r2SCAN meta-GGA run on Ge2SeTe (Cm), (010) slab, slab thickness = 4.0 Å finished: surface formation energy = 0.23 J m-2
DFT (PBE) run on β-Ga2O3 (C2/m) finished: calculated minimum direct band gap = 1.988 eV; vs expt.: smallest direct gap 4.9 eV (β, ARPES)
DFT (PBE) run on MgO, (001) slab, slab thickness = 8.5 Å finished: ionisation energy = 5.24 eV; vs expt.: MgO (Fm-3m): ionisation energy 6.7 eV (MIES)
DFT (PBEsol) run on Nb, (111) slab, slab thickness = 7.6 Å finished: electronic density of states near the Fermi level (within about 0.2 eV) = 1.084 states/eV per atom
AM05 run on Ni2Pt4Si3 (Amm2) finished: electronic density of states near the Fermi level (within about 0.4 eV) = 0.291 states/eV per atom
HSE03 run on w-BN (P63mc), (11-20) slab, slab thickness = 7.6 Å finished: calculated E_gap = 5.14 eV; vs expt.: bulk BN (hexagonal, P63/mmc): band gap 6.4 eV (approximate)
DFT (PBEsol) run on CoCrSi2 (P21) finished: cell volume per atom = 11.2 Å^3/atom
HSE06@PBE run on monoclinic As2Te3 finished: calculated E_gap = 0.83 eV; vs expt.: band gap 0.43 eV
r2SCAN+rVV10 run on MgZnO2, (11-20) slab, thickness ≈ 8 Å, indexed as {110} in the underlying cubic cell finished: ionisation energy = 4.85 eV
DFT (PBE) run on HfZrSi2 (P21/m), (010) slab, slab thickness = 7.6 Å finished: electron work function = 3.56 eV
DFT (PBE) run on 4H-Ge (P63/mmc), (0001) surface, 19.7 Å film, hydrogen-capped finished: surface energy referenced to the bulk and molecular H2 = 0.288 J m-2
optB88-vdW run on InGa2AlSb4 (Pmm2), substitutional Ge on the Sb site (Ge_Sb) (next to 2 Ga and 2 In), on 1 of 16 sublattice sites (remark: doubtful: it includes the strain energy of another functional's geometry) finished: substitutional energy = 0.49 eV
r2SCAN meta-GGA run on ZrPt3Si4 (Pm), neutral Pt vacancy defect (Vac_Pt) (site 1 of 3), supercell size: 32 atoms finished: mean outward NN displacement Δr around the defect = -0.179 Å, largest atomic shift in the host crystal = 1.482 Å
DFT-LDA run on LaYGeI2 (R3m), freestanding sheet, 1 ML finished: heat of formation = -1.48 eV atom⁻¹
r2SCAN meta-GGA run on Ca2In (Pnma), (010) slab, slab thickness = 10.6 Å (remark: doubtful) finished: electronic density of states near the Fermi level (within about 0.2 eV) = 0.758 states/eV per atom
r2SCAN+rVV10 run on NaLiTa2O6 (R3) finished: average electron effective mass = 2.48 m_0